First-principles data

Within SevenNet-0 (machine-learned potential), a neutral vacant iridium site (next to 6 La and 3 Sb) in Ir1 La1 Sb1 (P31m, No. 157) (27-atom supercell, referenced to the pure elements) is found to have an energy of formation of 0.3 eV.
Na2UO4 (Pbam) was studied in PBEsol, where its average volume per atom equals 14 Å³/atom. In the lab, Na2UO4 (Pccn) shows a volume of 14.49 Å³/atom (diffraction).
Co1 Cu2 Ni3(0001) surface (P-3m1, No. 164) (6.1 Å thick) was studied in HSE06, where its calculated band gap equals 0.0 eV.
IrPt5Pd4Si5 (C2) (middle pair) was studied in r2SCAN, where its density of states within about 0.4 eV of the Fermi energy equals 0.320 states/eV per atom.
C1 N3 Ti4(010) surface (P2/c, No. 13) (12.0 Å thick) was studied in r2SCAN+D3(BJ), where its work function φ equals 2.9 eV.
Within r2SCAN, Co1 Cr8(110) surface (I4/mmm, No. 139) (11.9 Å thick) (remark: doubtful) is found to have a work function φ of 4.8 eV.
NiPt7Cu (Imm2) was studied in PBEsol+DMFT, where its calculated band gap equals 0.0 eV.
Within HSE06, F6 Pb2 Sr1(001) surface (Immm, No. 71) (12.4 Å thick) is found to have a calculated band gap of 5.5 eV.
Within PBEsol, Fe2 Mn1 Pt1 (I4/mmm, No. 139) (remark: not the ground state) is found to have a ΔHf of 0.0 eV atom⁻¹.
Within MS1, N5 Nb1 Ta3 (Cm, No. 8) is found to have a density of states within about 0.4 eV of the Fermi energy of 0.189 states/eV per atom.
Within HSE06, the (10-10) surface of Hf3RhCo2Al3 (P-62m) (5.9 Å film) (remark: doubtful) is found to have a density of states within about 0.2 eV of the Fermi energy of 0.574 states/eV per atom.
Mg substituting for Zn in ZnAl (P4/mmm) (1 in 16) was studied in PET-OMat-S (machine-learned potential), where its energy of substitution equals 0.0 eV.
Ag1 Cu1 S4 Si1 Zn1 (Pc, No. 7) was studied in PET-OMat-S+D3(BJ) (machine-learned potential), where its average volume per atom equals 19 Å³/atom.
The (311) surface of CaF2 (Fm-3m) (21.2 Å film) was studied in HSE06, where its calculated band gap equals 7.6 eV. Measurements on bulk CaF2 (Fm-3m) find a band gap of 11.8 eV.
Within HLE17, a (001) slab of CsBH4 (cesium tetrahydridoborate) (F-43m, No. 216) (7.2 Å thick) is found to have an E_vac − E_VBM of 8.1 eV.
Within LDA (VWN), Al2 La1 Pd4 (I4/mmm, No. 139) is found to have a density of states within about 0.4 eV of the Fermi energy of 0.438 states/eV per atom.
Within PBEsol, the (010) surface of MnOF2 (P21/c) (12.3 Å film) is found to have a density of states within about 0.2 eV of the Fermi energy of 0.233 states/eV per atom, a spin polarisation of the electronic states near the Fermi level of 100 % and a largest local spin magnetic moment μ_spin of 3.562 μ_B.
Nb5Se2 (I4/mmm) was studied in rVV10, where its average volume per atom equals 20 Å³/atom.
Within PET-MAD-S 1.6 (machine-learned potential), Ba1 Sr1 Te2 (R3m, No. 160) is found to have a ΔHf of -2.1 eV atom⁻¹.
Fe1 Mn2 Ni2 Pt1(110) surface (P4mm, No. 99) (7.7 Å thick) was studied in r2SCAN, where its work function φ equals 4.6 eV.
Ru substituting for Co (site 1 of 4) in Co4Si5 (P21/m) (1 in 16) was studied in r2SCAN+rVV10, where its energy of substitution equals 0.2 eV.
Within PBEsol, Bi2 P1 Sn4(10-11) surface (R-3m, No. 166) (7.4 Å thick) is found to have a work function φ of 4.1 eV.
Within r2SCAN, WCoNi2 (I4/mmm) is found to have an incompressibility of 283 GPa.
A (11-20) slab of GaSb (gallium(III) antimonide) (R-3m, No. 166) (8.7 Å thick) was studied in PET-MAD-S 1.6 (machine-learned potential), where its surface energy γ equals 0.6 J m⁻².